Computed values

PBE gives ZrPtGe (space group F-43m) an electron effective mass of 1.07 electron masses. r²SCAN+D3(BJ) predicts that CsCuS2 (space group Cmcm) (remark: doubtful: it includes the strain energy of another functional's geometry) has a formation energy of -0.72 eV per atom. r²SCAN predicts that a sheet of PtSSe (two layers, parallel, S over Se) (remark: doubtful) has an ionization energy of 5.22 eV. HSE06 gives a sheet of Zn2PBr (two layers, parallel, Br over Zn) (remark: doubtful) an electron affinity of 3.56 eV. PET-OMat-S (machine-learned potential) predicts that ThBi3 (space group Pm-3m) has a bulk modulus of 59 GPa. PBEsol gives CuAu-ordered CuInS2 (space group P-4m2) a lattice constant a of 3.899 Å, a lattice constant c of 5.442 Å, a density of 4.867 g/cm³, a mean distance to the nearest neighbour of 2.332 Å and a mean distance from Cu to its 4 nearest neighbours of 2.282 Å. In experiments on it, a = 3.932, c = 5.498 Å (single crystal, single-crystal X-ray diffraction). In experiments on CuInS2 (chalcopyrite, I-42d), the density is 4.75 g/cm³. rev-vdW-DF2 gives a two-dimensional structure of PbBi2Te4 (bilayer, 180° twist, Te above subsurface Te) a lattice constant a of 4.442 Å, a mean distance to the nearest neighbour of 3.145 Å, a height between the outermost atoms of 25.74 Å and a spacing of the two layers' centres of 14.33 Å. PW91 predicts that a two-dimensional structure of PtClBr (parallel bilayer, Br-on-Br stacking) has a density of states within about 0.2 eV of the Fermi level of 1.859 states/eV per atom. r²SCAN+D3(BJ) predicts that a two-dimensional structure of GaS has an ionization energy of 6.60 eV. revPBE+D3(BJ) gives a two-dimensional structure of InS (double layer, 180° relative rotation, S facing a hollow of the other layer) a calculated smallest direct gap of 1.417 eV. LAK predicts that Hf3ZrSiCN2 (space group Pm) (SL with (m, n) = (1, 1)) has a density of states within about 0.4 eV of the Fermi level of 0.269 states/eV per atom. PET-OMAD-S (machine-learned potential) gives hexagonal close-packed Pd a volume of 14.6 Å³ per atom. When Pd (Fm-3m) is measured, the volume is 14.71 Å³/atom (diffraction). PBE+D3(BJ) predicts that a two-dimensional structure of TaS2 has a work function of 5.91 eV. PBEsol predicts that Zr2GeSiS2 (space group P-4m2) has a calculated band gap of 0.00 eV. r²SCAN gives NbRu2Al (space group P4/mmm) (remark: doubtful: the average over energy may be far from the value at the Fermi level itself, and can even change the other way) a density of states within about 0.4 eV of the Fermi level of 0.287 states/eV per atom. LDA predicts that TaNbW2Ge2Si6 (space group Pc) (2 + 2 superlattice) has a calculated band gap of 0.00 eV.